| compound | space group | case | functional | remark | result | measured |
|---|---|---|---|---|---|---|
| MnP-type IrSi | Pnma | - | DFT (PBEsol) | - | average volume per atom 14.0 Å³/atom | volume = 13.99 Å³/atom (diffraction) |
| MoS4Ti | R3m | As substituting for S (site 2 of 4), sublattice concentration 1/16 | rev-vdW-DF2 | - | DOS near EF (about ±0.4 eV) 0.336 states/eV per atom | - |
| Rb2S | - | (111) surface slab, thickness ≈ 9 Å, Cs substituted for the outermost Rb | WC | doubtful | theoretical smallest valence-to-conduction band gap at the same k-point 2.598 eV | - |
| ordered SnS1.5Te0.5 | R-3m | Cl substituting for Te, sublattice concentration 1/4 | MACE-MPA-0 (machine-learned potential) | - | substitution energy -1.15 eV | - |
| Bi2Te3 | R-3m | sheet, 3 layers | PBE+D3 | - | conduction band minimum below the vacuum level 4.64 eV | Bi2Te3 (R-3m): electron affinity = 5.2 eV |
| (11-20)-oriented N2NbTi surface | P3m1 | 9.6 Å thick film | DFT (PBE) | - | average nearest-neighbour interatomic distance 1.956 Å; slab thickness between the outermost nuclei 8.164 Å; minimum interatomic distance 1.899 Å | - |
| L10 NiPt | P4/mmm | (110) surface, 15.4 Å film | DFT-LDA | - | magnetic moment 0.50 Bohr magnetons per atom | - |
| ZrSiC2 | P63mc | (11-20) surface, 6.6 Å film | optB88-vdW | - | conduction band minimum below the vacuum level 2.72 eV | - |
| (010)-oriented ordered YSc0.5Ga0.5N2 surface | Cm | 8.1 Å thick film | PW91 | - | ionisation energy 3.13 eV | - |
| (001)-oriented PtSiZr surface | Pnma | 18.8 Å thick film | SCAN | doubtful: it includes the strain energy of another functional's geometry | E_surf 2.54 J/m² | - |
| Ga6TeSe2S3 | - | sheet | MACE-MPA-0 (machine-learned potential) | doubtful: the cell and its end members may not have kept one structure | mixing energy relative to isostructural Ga2TeS and Ga2SeS sheets -4.607 meV/atom | - |
| ordered Mg0.8Zn0.2O | C2/m | neutral O vacancy (next to 5 Mg and 1 Zn), periodic cell with 30 atoms | DFT (r2SCAN) | - | theoretical widest DOS gap near the Fermi level EF 3.410 eV; theoretical gap between the highest occupied and lowest unoccupied levels 3.410 eV | - |
| ordered Mg0.25Zn0.75GeO3 | C2 | - | DFT-LDA | doubtful: it includes the strain energy of another functional's geometry | mixing energy relative to MgGeO3 and ZnGeO3 in the C2/c structure -0.986 meV/atom | - |
| (110)-oriented vacancy-ordered double perovskite Br6Cs2Pt surface | Fm-3m | 11.3 Å thick film | PBE0@PBE | - | theoretical energy gap 3.11 eV | bulk Br6Cs2Pt (Fm-3m): optical gap = 1.88 eV (powder) |
| ClCsI2Sr | Pm | - | DFT (PBE) | - | effective mass of electrons 0.35 m_e | - |
| (001)-oriented AuPt3 surface | C2/c | 4.6 Å thick film | DFT (PBEsol) | - | work function Φ 5.79 eV | - |
| ordered Al0.25Ga0.75P0.5As0.5 | Pm | - | LAK | doubtful: it includes the strain energy of another functional's geometry | E_f -0.54 eV/atom | - |
| (010)-oriented Ni3Pd2PtSi3 surface | Amm2 | 10.5 Å thick film | DFT (PBEsol) | - | DOS near EF (about ±0.2 eV) 0.331 states/eV per atom | - |
| MgScGaO4 | R3m | - | MACE-MPA-0 (machine-learned potential) | - | single-crystal elastic constant C44 68.95 GPa; Voigt-Reuss-Hill Poisson ratio ν_VRH 0.318; longitudinal wave velocity of the polycrystalline aggregate 7.570 km s⁻¹; transverse elastic wave velocity in the polycrystal 3.911 km s⁻¹; Debye temperature ΘD from the average sound velocity 575.8 K | - |
| Hf2Zr2CN3 | R-3m | Ta substituting for Zr, 1 in 8 | DFT (r2SCAN) | - | DOS near EF (about ±0.4 eV) 0.266 states/eV per atom | - |
| (11-20)-oriented AsHgK surface | P6_3/mmc | 6.8 Å thick film | DFT (PBEsol) | - | ionisation energy 3.93 eV | - |
| BaClP | Cc | - | DFT (PBE) | - | theoretical energy gap 0.57 eV | - |
| (10-10)-oriented C2NbTi surface | R-3m | 4.5 Å thick film | DFT (PBE) | - | DOS near EF (about ±0.2 eV) 0.709 states/eV per atom | - |
| anti-Th3P4-type La4Sb3 | - | Pb substituting for Sb, with 16.7% lead | DFT (PBEsol) | - | unit cell dimension a 9.598 Å; mean dopant-site bond length (CN = 8) 3.354 Å; per-atom volume change ΔV/V0 0.963 % | - |
| Ga2AlPAs2 | I-4m2 | (100) surface, 5.9 Å film | PBE+D3 | - | conduction band minimum below the vacuum level 4.96 eV | - |
| (100)-oriented LiRbS surface | P4/nmm | 10.9 Å thick film | DFT (PBE) | - | ionisation energy 3.62 eV | - |
| Ge6Si5Ta | P-4m2 | neutral Si antisite on the Ge site (site 1 of 3), 24-atom host supercell, chemical potentials taken from the elemental phases | DFT (PBE) | doubtful: it includes the strain energy of another functional's geometry | defect formation energy -0.15 eV | - |
| ordered Sn0.375Ge0.625 | R3 | - | DFT (r2SCAN) | - | E_f 0.21 eV/atom | - |
| VCoSi | Pnma | (100) surface, 11.8 Å film | BLYP | doubtful: it includes the strain energy of another functional's geometry | E_surf 2.35 J/m² | - |
| ordered In0.6Ga0.2Al0.2N | R3m | - | DFT (PBE) | - | unit cell dimension a 3.405 Å; c lattice constant 42.12 Å | - |
| GaAlAsSb | R3m | - | PET-OMat-S (machine-learned potential) | - | E_f -0.26 eV/atom | - |
| Ag2CuPd3Sn2 | Pmm2 | - | optB88-vdW | doubtful: it includes the strain energy of another functional's geometry | E_f -0.20 eV/atom | - |